Crystal  Symmetry  Case  experiment  Theory  Remark  Result
Li$_3$CeSb$_2$  P-3m1, No. 164  -  -  MGGAC  -  largest on-site spin moment 1.062 μB; median optical transition energy 3.278 eV
Ta$_2$Cr  I4/mmm, No. 139  -  -  SevenNet-0 (machine-learned potential)  doubtful: it relaxed to a cell whose proportions differ from the given one's by over 8%  elastic stiffness c44 17.04 GPa; ν$_{VRH}$ 0.443; isotropic aggregate V$_P$ 4.155 km s⁻¹; polycrystalline shear wave velocity 1.328 km s⁻¹; elastic Debye temperature θ$_D$ 177.7 K
CrB-type NbB  Cmcm, No. 63  +1.5% biaxial strain parallel to (001)  unstrained NbB (Cmcm): volume = 11.39 Å³/atom (diffraction)  r²SCAN  -  V/N 11.7 Å³ per atom
K2Ga2As3  P21/c  -  -  DD-PBE0  -  calculated band gap 1.71 eV
LiCdInTe$_2$Se  P1, No. 1  P1 ordering, 56% unlike pairs  -  GW (G₀W₀@HSE06)  -  calculated band gap 2.09 eV
AuCu$_8$  I4/mmm, No. 139  -  -  r²SCAN  -  V/N 12.2 Å³ per atom
Sc$_2$TaVO$_8$  Amm2, No. 38  -  -  SevenNet-0 (machine-learned potential)  -  bulk modulus B 73 GPa
FePt$_2$Ni  P4/mmm, No. 123  -  -  HISS  -  net magnetization 1.43 μ_B/atom
In$_3$GaP$_2$As$_2$  Amm2, No. 38  -  -  HSE  -  lattice constant a 4.158 Å; lattice constant b 8.348 Å; c-axis lattice parameter 11.81 Å; mass per unit volume 5.069 g cm⁻³; average nearest-neighbor distance 2.502 Å
yttrium lutetium antimonide (Y4LuSb5)  I4/m  -  -  r²SCAN  -  mass per unit volume 6.391 g cm⁻³; average nearest-neighbor distance 3.077 Å; lattice constant a 9.783 Å; c-axis lattice parameter 6.187 Å; mean bond length between the Lu site and its 6 nearest neighbours 3.072 Å
C12H36Cl12O6S6Tc3  P-1  -  -  rVV10  -  largest on-site spin moment 2.164 μB
BaSrRhGe  R3m, No. 160  -2% biaxial strain parallel to (0001)  -  PET-OMat-S (machine-learned potential)  -  E$_{strained}$ − E$_{unstrained}$ 6.257 meV atom⁻¹; average of the two in-plane principal stresses (tension taken as positive) -1.423 GPa
AlB$_2$N$_3$  C2/m, No. 12  at 1.5 gigapascals  -  HSE06@PBE  -  calculated minimum vertical band gap 4.565 eV
Au$_6$PNbS$_8$  P-4m2, No. 115  -  -  GGA-PBEsol  -  DOS within ~0.4 eV of E$_F$ 0.129 states/eV per atom
Re3Fe  P63/mmc  on the lattice of Mn3Fe  -  r²SCAN  -  DOS within ~0.2 eV of E$_F$ 0.701 states/eV per atom
Mo2Co3  R-3m  -  -  GGA-PBEsol  -  DOS within ~0.2 eV of E$_F$ 1.235 states/eV per atom; spin polarisation in the vicinity of the Fermi level -22.31 %; largest on-site spin moment 1.450 μB